Compound; Space group; Case; lab value; Functional; Remark; Result
Ni2Ir7; P-31m, trigonal; -; -; PET-OMat-S (machine-learned potential); -; volume 14 Å³ per atom
dreyerite (VBiO4); -; -; -; TASK; -; calculated band gap 3.3 eV
FeAl; R-3m; -; FeAl (Pm-3m): volume 12.32 Å³/atom (diffraction); MACE-MPA-0 (machine-learned potential); not the ground state; volume 13 Å³ per atom
ordered In0.6Al0.4P0.6Sb0.4; Imm2, orthorhombic; [100] axis strained uniaxially by -1%; -; GW (G0W0 from HSE06); -; calculated band gap 1.3 eV
CuNi2; P-3m1, trigonal; (0001) plane strained biaxially by +1.5%; -; PET-OMat-S (machine-learned potential); -; "energy relative to the unstrained cell 5.514 meV/atom; mean in-plane stress, positive in tension 5.118 GPa"
ordered La3MnIn0.5Ga0.5S7; P3, trigonal; without spin polarization; -; DFT-PBEsol; doubtful: this method may have relaxed the cell to another structure than the given one; volume 22 Å³ per atom
Cu6ScLaCa; P6/mmm, hexagonal; -; -; PBEsol+U; -; calculated band gap 0.0 eV
In3CdCo4; P4/mmm, tetragonal; same cell size and shape as Co4ZnIn3; -; DFT-r2SCAN; -; "elastic constant C33 272.7 GPa; elastic constant C44 117.6 GPa; Poisson's ratio (Hill average) 0.306; longitudinal speed of sound in a polycrystal 5.437 km/s; transverse speed of sound in a polycrystal 2.874 km/s; elastic Debye temperature 398.2 K"
ordered Cd0.4Hg0.4Zn0.2Se; I-4m2, tetragonal; -; -; Stillinger-Weber (force field); -; "shear modulus (Hill average) 24.94 GPa; Young's modulus (Hill average) 65.01 GPa; elastic constant C11 94.31 GPa; elastic constant C12 31.35 GPa; elastic constant C13 41.00 GPa; elastic constant C33 80.41 GPa"
AlIn3YN5; R3m, rhombohedral; -; -; DFT-PBEsol; -; formation energy -0.5 eV per atom
naldrettite (Pd2Sb); -; -; -; DFT-PBEsol; -; bulk modulus 151 GPa
ordered Al0.5Ga0.5Sb0.75As0.25; P3m1, trigonal; -; -; DFT-r2SCAN; -; formation energy -0.3 eV per atom
CoMnCl3I; P1, triclinic; -; -; PET-OMat-S (machine-learned potential); not the ground state; "shear modulus (Hill average) 3.35 GPa; Young's modulus (Hill average) 8.25 GPa; Poisson's ratio (Hill average) 0.231; longitudinal speed of sound in a polycrystal 1.840 km/s; transverse speed of sound in a polycrystal 1.088 km/s; elastic Debye temperature 110.8 K"
CoAg6; R-3m; -; -; PBEsol+DMFT; -; "largest lasting moment of a d shell in the paramagnet 1.774 μB; largest instantaneous moment of a d shell 1.921 μB"
anatase-type SnO2; I41/amd; -; SnO2 (cassiterite, P42/mnm): density 6.9 g/cm³ (specific gravity); DFT-PBEsol; -; "density 6.050 g/cm³; mean distance to the nearest neighbour 2.065 Å; lattice constant a 4.015 Å; lattice constant c 10.26 Å; mean distance from the Sn site to its 6 nearest neighbours 2.071 Å"
Zn2HgBeSe4; R3m, rhombohedral; -; -; PET-OMAD-S (machine-learned potential); -; "shear modulus (Hill average) 22.22 GPa; Young's modulus (Hill average) 59.33 GPa; elastic constant C11 88.86 GPa; elastic constant C12 41.19 GPa; elastic constant C13 40.77 GPa; elastic constant C33 122.5 GPa"